First-principles data

| Crystal | Symmetry | System | Functional | Remark | Cell volume per atom [Å³ per atom] | experiment |
|---|---|---|---|---|---|---|
| Cr2AlNbSe6 | R3 | - | DFT (PBEsol) | - | 19.6 | - |
| NiMoP | P-62m | - | DFT (PBE) | - | 12.4 | volume = 12.24 Å³/atom (diffraction) |
| KLaZr2O6 | Amm2 | - | MACE-MPA-0 (machine-learned potential) | - | 14.7 | - |
| Au2Ga2SbBi3 | Pm | - | DFT (PBEsol) | - | 24.8 | - |
| TiNbO4 | Pmn21 | - | DFT (PBEsol) | - | 11.0 | - |
| AuAlSe2 | P3m1 | - | SevenNet-l3i5 (machine-learned potential) | - | 26.0 | - |
| MnCdO2 | C2/m | [100] axis strained uniaxially by +0.8% | PET-OMat-S (machine-learned potential) | doubtful | 12.6 | - |
| MgZn2O3 | Imm2 | +2.4% uniaxial strain along [001] | rigid-ion Morse (force field) | - | 11.8 | - |
| SiGe | Cm | -1.5% uniaxial strain along [100] | DFT (PBEsol) | - | 21.7 | - |
| monoclinic V2MnO6 | - | (010) biaxial strain, ε = -3% | DFT (PBEsol) | - | 10.4 | unstrained V2MnO6 (C2/m): volume = 11.39 Å³/atom (diffraction) |
| NaSH | Pbcm | - | PBE+D3(BJ) | - | 16.2 | - |
| K2TeCl6 | Fm-3m | pressurized to 1 GPa | DFT (PBEsol) | - | 27.0 | K2TeCl6 (Fm-3m) at ambient pressure: volume = 28.96 Å³/atom (diffraction) |